First-principles data

* ordered InSe0.5S0.5 (P-3m1): PBE+D3(BJ) c33 37.47 GPa, c44 9.39 GPa, Poisson's ratio (Hill) 0.274
* Nb2W2S7Se (P3m1), +3% uniaxial deformation along [1-100], cell otherwise fixed: PBE+D3(BJ) strain energy per atom 9.628 meV/atom, σ_uniaxial (tensile > 0) 5.764 GPa
* Zr3Se2S4 (P-1), +0.5% (001) biaxial strain: r2SCAN+D3(BJ) directional harmonic mean hole mass ⟨1/mh*⟩⁻¹ 0.732 m₀, strain energy per atom 0.517 meV/atom, mean in-plane normal stress in the tension-positive convention 0.759 GPa
* SnCdSTe (R3m): rev-vdW-DF2 enthalpy of formation -0.4 eV/atom
* ordered Si0.5Sn0.5 (R3m), -1.5% (0001) biaxial strain: PBE (remark: doubtful) strain energy per atom 4.621 meV/atom
* ordered SnS1.5Se0.5 (P3m1), +1% (0001) biaxial strain: PBE+D3(BJ) lattice parameter a 3.743 Å, c-axis length 11.57 Å, D_calc 4.881 g/cm3, mean nearest-neighbour distance 2.619 Å, smallest first-neighbour distance of sulfur 2.600 Å, maximum first-shell bond length around sulfur 2.607 Å
* SnTeO4 (Cmmm): LDA electron effective mass 0.44 m₀
* Ta2GeTe (Imm2), -1.5% (010) biaxial strain: TPSS DOS within ~0.2 eV of EF 0.242 states/eV per atom, Fermi velocity averaged over the Fermi surface 3.660 10⁵ m/s
* elpasolite-type Cs2AgInF6: PBEsol lowest Γ-point phonon frequency excluding acoustic modes (imaginary reported as negative) 55.59 cm^-1, orientationally averaged electronic relative permittivity εr,∞ 2.734, orientationally averaged refractive index in the long-wavelength limit 1.653, optical birefringence (extraordinary minus ordinary) 0.000
* CuAlAsCl (R3m), +2.4% (0001) biaxial strain: vdW-DF-cx strain energy per atom 8.701 meV/atom, mean in-plane normal stress in the tension-positive convention 2.574 GPa
* SnSeTe (P3m1): PBE+D3(BJ) c13 49.41 GPa, c33 67.83 GPa, c44 3.02 GPa, Poisson's ratio (Hill) 0.434
* Ca3BiTaO7 (I4mm), at 1 GPa: PBE+D3(BJ) relative volume change -2.310 %
* Mg2YPO6 (Cc): r2SCAN+rVV10 (remark: doubtful) directional harmonic mean hole mass ⟨1/mh*⟩⁻¹ 5.172 m₀
* Ag2MgGeS4 (Aem2): PBEsol (remark: doubtful) directional harmonic mean hole mass ⟨1/mh*⟩⁻¹ 0.786 m₀
* AgInClBr (Amm2), -1.5% uniaxial deformation along [100], cell otherwise fixed: HSE06@PBE calculated band gap 1.8 eV
* Sr2HfTiO6 (Amm2): MACE-MPA-0 (machine-learned potential) bulk modulus B0 134 GPa
* Cu3AsSe3S (R3m): LDA DOS within ~0.2 eV of EF 0.621 states/eV per atom
* Co2PdMn (P21/m): r2SCAN (remark: doubtful: it includes the strain energy of another functional's geometry) enthalpy of formation 0.2 eV/atom
* PbSnO2 (R3m): PBE εs 32
* CoAuSi2 (Pmn2_1): PBEsol (remark: doubtful: it includes the strain energy of another functional's geometry) enthalpy of formation -0.2 eV/atom
* Ta4Cr2N3 (C2/m): LDA net spin moment 0.1 μB per atom
* zinc-blende ZnS, (001)-plane biaxial strain: -3.6%, cell clamped out of plane: PBE strain energy per atom 29.42 meV/atom, mean in-plane normal stress in the tension-positive convention -6.572 GPa
* HgGa3 (P6_3/mmc): rVV10 (remark: doubtful: it includes the strain energy of another functional's geometry) enthalpy of formation 0.1 eV/atom
* ordered SnSe1.5Te0.5, 2D sheet: HSE06 (remark: doubtful: the step to a band edge, which was taken from another method's bands, may not hold here) E_vac − E_VBM 5.7 eV
* K2BrI (P4/mmm), +2.25% shear strain between [100] and [001]: PBE strain energy per atom 0.091 meV/atom, shearing stress 0.035 GPa
* ordered Ge0.5Si2.5N4 (I-4), -3% uniaxial deformation along [110], cell otherwise fixed: GFN1-xTB (tight binding) strain energy per atom 10.90 meV/atom, σ_uniaxial (tensile > 0) -11.03 GPa
* Hf2TiN3 (C2/m), -3% uniaxial deformation along [001]: PET-OMAD-S (machine-learned potential) atomic volume 11 Å3/atom
* Ga4AsPN2 (P-42m): PBEsol calculated band gap 0.0 eV
* Mn2FeNi (P4/mmm), -1.5% biaxial strain in the (100) plane: MEAM (force field) strain energy per atom -1.583 meV/atom, mean in-plane normal stress in the tension-positive convention 1.940 GPa
* KSnS2 (R-3m): PBEsol lattice parameter a 3.940 Å, c-axis length 22.12 Å, D_calc 3.716 g/cm3, mean nearest-neighbour distance 2.832 Å, smallest first-neighbour distance of potassium 3.158 Å, maximum first-shell bond length around potassium 3.158 Å; vs experimental value: a = 3.67, c = 25.61 Å (diffraction)
* Ga3AsSb2 (P3m1): HSEsol calculated band gap 0.0 eV
* CsTlSnF6 (P3m1): AM05 enthalpy of formation -2.5 eV/atom